Simulation summary

orthorhombic Cd2MgS3 (space group Pmn21, No. 31) by PET-MAD-S 1.6 (machine-learned potential) → formation energy -1.1 eV per atom
trigonal GaCuS2 (space group P3m1, No. 156) by DFT (PBE) → formation energy -0.5 eV per atom
trigonal SnMo2TaSe4S4 (space group P3m1, No. 156) by DFT (r2SCAN) (remark: doubtful: it includes the strain energy of another functional's geometry) → formation energy -0.6 eV per atom
tetragonal PbSnBa2O6 (space group I4/m, No. 87) by SCAN (remark: doubtful: it includes the strain energy of another functional's geometry) → formation energy -2.2 eV per atom
trigonal Sn5SiGe6 (space group P3m1, No. 156) by rev-vdW-DF2 → formation energy 0.1 eV per atom
monoclinic ordered In0.25Ga0.75Se (space group Cm, No. 8), two-dimensional crystal, thickness 1 layer by PBE+D3(BJ) → formation energy -0.5 eV per atom
B1 LiH by rSCAN (remark: doubtful: it includes the strain energy of another functional's geometry) → formation energy -0.5 eV per atom [experiment: formation enthalpy = -91 kJ/mol (300 K, NIST-JANAF thermochemical tables)]
C49-TiSi2 by DFT (PBEsol) → formation energy -0.7 eV per atom [experiment: TiSi2 (Fddd): formation enthalpy = -160 kJ/mol, or -0.554 eV/atom (mass spectrometry)]